AM05 run on AlYO3 perovskite finished: calculated direct gap Eg,dir = 5.709 eV
HSE06 run on AlN in F-43m, on the lattice of GaN finished: calculated direct gap Eg,dir = 4.746 eV; vs lab value: AlN (F-43m): smallest direct gap = 5.93 eV (film, spectroscopic ellipsometry)